{"compound": "C₉H₅N", "space_group": "P1̄, no. 2", "system": "at a pressure of 2 GPa", "experiment": "C9H5N (P-1) at ambient pressure: volume = 11.28 Å³/atom (120 K, diffraction)", "method": "r2SCAN+D3(BJ)", "atomic volume [A^3/atom]": 9.5}
{"compound": "HfTi3Mo2Ge4", "space_group": "Amm2", "method": "PET-OMat-S (machine-learned potential)", "atomic volume [A^3/atom]": 16.3}
{"compound": "C₁₆H₁₀ZnN₄O₂", "space_group": "P1̄, no. 2", "system": "at a pressure of 3 GPa", "method": "rVV10", "remark": "without LO-TO splitting", "highest optical phonon frequency at Γ [cm^-1]": 3157}
{"compound": "VCrIr6", "space_group": "P4/mmm", "method": "r2SCAN", "ΔE_f [eV/atom]": -0.38}
{"compound": "KHF2", "space_group": "P63/mmc", "experiment": "KHF2 (I4/mcm): volume = 13.68 Å³/atom (diffraction)", "method": "PBEsol", "atomic volume [A^3/atom]": 17.0}
{"compound": "SrZnSi₂O₆", "space_group": "R3̄, no. 148", "system": "lattice fixed to that of SrZnC₂O₆", "method": "PBEsol", "harmonic average of the effective mass of holes over crystal directions [m_e]": 1.836}
{"compound": "TlInF6", "space_group": "R-3", "method": "SCAN", "theoretical electronic band gap [eV]": 3.34}
{"compound": "MnAg₂", "space_group": "C2/m, no. 12", "system": "+1.5% (010) biaxial strain", "method": "PET-OMat-S (machine-learned potential)", "atomic volume [A^3/atom]": 17.2}
{"compound": "Mn₂Ga₂Se₅", "space_group": "P3̄m1, no. 164", "method": "BEEF-vdW", "remark": "not the ground state", "ΔE_f [eV/atom]": -0.54}
{"compound": "beta-GaSe", "space_group": "P63/mmc", "system": "+0.5% uniaxial strain along [0001]", "method": "r2SCAN+D3(BJ)", "median optical transition energy E_med [eV]": 5.117, "E_strain [meV atom⁻¹]": 0.018, "uniaxial stress (+ tensile, − compressive) [GPa]": 0.195}
{"compound": "BaTiS₄", "space_group": "C2/c, no. 15", "method": "r2SCAN", "remark": "doubtful", "conduction-band effective mass [m_e]": 2.58}
{"compound": "Sr₂Cr₂O₅", "space_group": "Pmmm, no. 47", "system": "AFM, alternating (001) planes", "method": "LDA", "atomic volume [A^3/atom]": 11.8}
{"compound": "DySnO", "space_group": "P4/nmm", "method": "PBEsol+U", "remark": "not the ground state", "atomic volume [A^3/atom]": 19.8}
{"compound": "Li₁₀SiP₂Se₁₂", "space_group": "P4₂mc, no. 105", "system": "-1% axial strain in the [100] direction", "method": "HISS", "theoretical E_g^dir [eV]": 2.970}
{"compound": "CeAu₂Si₂", "space_group": "I4/mmm, no. 139", "experiment": "a = 4.326, c = 10.24 Å (diffraction)", "method": "PBEsol", "lattice constant a [Å]": 4.262, "c-axis lattice parameter [Å]": 10.14, "density ρ [g/cm^3]": 10.64, "mean nearest-neighbour distance [Å]": 2.584}
{"compound": "LiPbTeF", "space_group": "P4/nmm", "method": "PBEsol", "B_0 [GPa]": 47}